[r²SCAN+rVV10] tetragonal Lu2CrAuC (P4/mmm), 4 GPa: magnetization M = 0.5 μ_B/atom
[GGA-PBEsol] orthorhombic BaAg2VS4 (I222): magnetization M = 0.1 μ_B/atom
[r²SCAN+rVV10] Ni4SnSiO8 (F-43m), at 2 GPa: magnetization M = 0.6 μ_B/atom
[HSE] monoclinic Ni8SnGe (C2/m), lattice parameters set to Pd8SnGe values: magnetization M = 0.7 μ_B/atom
[BEEF-vdW] tetragonal NdInOSe2 (P4/nmm), 4.5 GPa: magnetization M = 0.6 μ_B/atom
[LDA] cubic Ba2IrZnO6 (Fm-3m), 12 GPa (remark: not the ground state): magnetization M = 0.1 μ_B/atom
[GGA-PBEsol] tetragonal CrWMo2Pt8 (I4/mmm): magnetization M = 0.1 μ_B/atom
[GGA-PBEsol] tetragonal Sr2Fe2OSe2F2 (I4/mmm), 12 GPa: magnetization M = 0.5 μ_B/atom
[rSCAN] FeCo2Ga (Fm-3m), +0.75% uniaxial strain along [111]: magnetization M = 1.3 μ_B/atom; vs experimental value: unstrained FeCo2Ga (Fm-3m): net moment 1.26 μB/atom
[GGA-PBEsol] orthorhombic Sc2CoPt3Ag2 (Fmmm): magnetization M = 0.1 μ_B/atom
[r²SCAN] FeOsRhGe (F-43m): magnetization M = 1.1 μ_B/atom
[HSE] hexagonal Ta2Ti3CN4 (P-6m2): magnetization M = 0.4 μ_B/atom
[GGA-PBEsol] orthorhombic V4Mn5Os (Cmmm): magnetization M = 0.2 μ_B/atom
[HSE] tetragonal Ti2CoGa3 (P4/mmm): magnetization M = 0.1 μ_B/atom
[revTPSS] HfCo2Ga (Fm-3m), -3% uniaxial strain along [111], other dimensions held: magnetization M = 0.3 μ_B/atom; vs experimental value: unstrained HfCo2Ga (Fm-3m): saturation moment per atom 0.15 μB
[HSE] VRhSb (F-43m), at 2.5 GPa: magnetization M = 0.5 μ_B/atom